Simulation summary

When the (010) surface of magnesium zinc oxide (Mg3Zn2O5) in Immm (slab thickness = 6.4 Å) is calculated with HSE06@PBE, the computed energy gap is 4.12 eV.
When Zr3S2Se2Te2 in C2 is calculated with rVV10 (remark: doubtful: the gap is so narrow that the bands may be crossed or inverted), the computed energy gap is 0.07 eV.
When calcium rhenium hydride (CaReH9) in P63/mmc is calculated with DFT (LDA), the computed energy gap is 3.09 eV.
We ran r²SCAN+D3(BJ) on the (010) surface of indium gallium aluminum arsenide (InGaAlAs3) in Imm2 (slab thickness = 8.3 Å) and found that its computed energy gap is 1.29 eV.
When Ga2TeSe in R3m is calculated with PBE0@PBE, the computed energy gap is 1.31 eV. In experiments on GaTe0.5Se0.5 (alloy, monoclinic, C2/m), the band gap is 1.8 eV (nanostructure, photoluminescence).
We ran HSE06@PBE on a two-dimensional (2D) nanosheet of CdTeMoO6 in P-421m (1 monolayer) and found that its computed energy gap is 4.68 eV. Experiment gives bulk CdTeMoO6 (tetragonal, P-421m) a band gap of 3.59 eV.
We ran DFT-HSE06 on the (100) surface of Al3As2Sb in Imm2 (8.3 Å film) (remark: doubtful: the k-points may have missed a band edge, or a crossing of bands) and found that its computed energy gap is 1.70 eV.
We ran HSEsol on GeSb2Se4 in R3m and found that its computed energy gap is 0.45 eV.
When a two-dimensional (2D) nanosheet of cadmium zinc chloride (CdZnCl4) in C2/m (N = 2 layers) is calculated with HSE06@PBE, the computed energy gap is 5.25 eV.
We ran DFT-HSE06 on Bi7SbTe12 in R3m and found that its computed energy gap is 0.51 eV.
When a two-dimensional (2D) nanosheet of indium monosulfide (InS) is calculated with HSE06@PBE, the computed energy gap is 2.76 eV.
We ran HSE03 on a sheet of Bi2Te3 in R-3m (1 layer) and found that its computed energy gap is 1.38 eV. In experiments on Bi2Te3 (rhombohedral tetradymite, R-3m), the band gap is 0.14 eV (film, 10 layers, 300 K, ARPES).